Compound; Symmetry; Functional; Remark; Result; experiment
Fe2Al3Si; No. 99; DFT-r2SCAN; the magnetic order is undecided; "maximum local magnetic moment 1.00 Bohr magnetons; magnetization 0.16 T; magnitude of the spin polarization at the Fermi level 100 %; energy of the lowest non-ferromagnetic order relative to the ferromagnetic state 0.0 meV per magnetic atom"; -
Ca8N5; No. 216; r2SCAN+rVV10; the magnetic order is undecided; "maximum local magnetic moment 0.15 Bohr magnetons; magnetization 0.04 T; magnitude of the spin polarization at the Fermi level 56 %"; -
Sr2RuNbO6; No. 87; DFT-r2SCAN; -; "maximum local magnetic moment 0.63 Bohr magnetons; magnetization 0.09 T; magnitude of the spin polarization at the Fermi level 100 %; energy of the lowest non-ferromagnetic order relative to the ferromagnetic state 40 meV per magnetic atom"; -
YHf3; No. 221; DFT-r2SCAN; the magnetic order is undecided; "maximum local magnetic moment 0.12 Bohr magnetons; magnetization 0.08 T; magnitude of the spin polarization at the Fermi level 13 %; energy of the lowest non-ferromagnetic order relative to the ferromagnetic state 1 meV per magnetic atom"; -
In7OsV8O32; No. 12; DFT-r2SCAN; the magnetic order is undecided; "maximum local magnetic moment 0.51 Bohr magnetons; magnetization 0.02 T; energy of the lowest non-ferromagnetic order relative to the ferromagnetic state 0.0 meV per magnetic atom"; -
BaMn2Ru4O11; No. 186; DFT-r2SCAN; -; "maximum local magnetic moment 3.49 Bohr magnetons; magnetization 0.11 T; magnitude of the spin polarization at the Fermi level 100 %; energy of the lowest non-ferromagnetic order relative to the ferromagnetic state -57 meV per magnetic atom"; -
MnRuP; P-62m; DFT-r2SCAN; -; "maximum local magnetic moment 3.75 Bohr magnetons; magnitude of the spin polarization at the Fermi level 62 %; energy of the lowest non-ferromagnetic order relative to the ferromagnetic state 10 meV per magnetic atom"; -
Gd3Te4; I-43d; DFT-r2SCAN; the magnetic order is undecided; "maximum local magnetic moment 7.04 Bohr magnetons; magnetization 0.00 T; magnitude of the spin polarization at the Fermi level 0.00 %; energy of the lowest non-ferromagnetic order relative to the ferromagnetic state -1 meV per magnetic atom"; -
MnGa2O4; Fd-3m; r2SCAN+U; -; "maximum local magnetic moment 4.05 Bohr magnetons; magnetization 0.00 T; energy of the lowest non-ferromagnetic order relative to the ferromagnetic state -24 meV per magnetic atom"; ordered moment 3.6 μB (cubic, for Mn, 4.2 K)
FeCo4Al3; No. 229; revTPSS; -; "maximum local magnetic moment 2.66 Bohr magnetons; magnetization 0.65 T; magnitude of the spin polarization at the Fermi level 100 %; energy of the lowest non-ferromagnetic order relative to the ferromagnetic state 54 meV per magnetic atom"; -
ScMoO3; R-3; r2SCAN+U; -; "maximum local magnetic moment 1.73 Bohr magnetons; magnetization 0.00 T; energy of the lowest non-ferromagnetic order relative to the ferromagnetic state -169 meV per magnetic atom"; -
orthorhombic FeGaO3; Pna21; r2SCAN+U; -; "maximum local magnetic moment 3.88 Bohr magnetons; magnetization 0.00 T; energy of the lowest non-ferromagnetic order relative to the ferromagnetic state -163 meV per magnetic atom"; ordered moment 3.9 μB (for Fe, Fe1 site), saturation moment per atom 0.09 μB (orthorhombic Pc2_1n, ceramic, 5 K, vibrating sample magnetometry)